Computed values

[r2SCAN+rVV10] LiCdAl₃P₄ (space group No. 115): volume per atom = 19.6 Å³/atom
[HSE06] Hf3Zr4GeO16 (space group P1): volume per atom = 11.5 Å³/atom
[HSE06] InWO₄ (space group No. 12): volume per atom = 11.9 Å³/atom
[r2SCAN] KSbO(OH)₄ (space group No. 83): volume per atom = 11.2 Å³/atom
[r2SCAN+rVV10] HgGa₄As₄Te (space group No. 1): volume per atom = 24.6 Å³/atom
[r2SCAN] Pb₃Sn₂ (space group No. 63): volume per atom = 30.3 Å³/atom
[PBEsol] hafnium tetraboride (space group No. 127): volume per atom = 9.1 Å³/atom
[r2SCAN+rVV10] LiAlSiS₄ (space group No. 82): volume per atom = 20.9 Å³/atom
[r2SCANh] HgTi₂O₅ (space group No. 2): volume per atom = 12.6 Å³/atom
[r2SCAN+U] MnFe₂O₅ (space group No. 15): volume per atom = 9.8 Å³/atom
[r2SCAN] MgPdF₆ (space group No. 148): volume per atom = 12.0 Å³/atom [experiment: volume = 12.06 Å³/atom (diffraction)]
[r2SCAN] Co₅CdIn₁₀ (space group No. 10): volume per atom = 19.8 Å³/atom
[r2SCAN] bismuth triborate (space group No. 33): volume per atom = 9.0 Å³/atom [experiment: BiB3O6 (C2): volume = 11.13 Å³/atom (diffraction)]
[r2SCAN] kesterite Ag₂ZnSiSe₄: volume per atom = 24.1 Å³/atom
[r2SCAN] CaMg₂Pd (space group No. 63): volume per atom = 23.1 Å³/atom
[r2SCAN+rVV10] Li₁₅Mg₉Pd₁₁AgSn₁₂ (space group No. 156): volume per atom = 16.6 Å³/atom